Calculated properties

| Formula | Symmetry | System | Method | Result | observed |
|---|---|---|---|---|---|
| Ta2VSi6 | C222 | (001) surface, 6.5 Å film | DFT-PBEsol | surface energy per unit area 2.56 J/m^2 | - |
| monoclinic LiBO2 | - | Cl_O (4-fold site), sublattice concentration 1/16 | HSE06@PBE | calculated largest Eg near the Fermi energy 3.213 eV; calculated occupied-unoccupied gap 2.475 eV; total magnetic moment per cell 1 Bohr magnetons; largest single-site spin moment (m_max) 0.111 Bohr magnetons | undoped LiBO2 (P21/c): optical gap = 7.56 eV (vacuum-UV transmission cutoff) |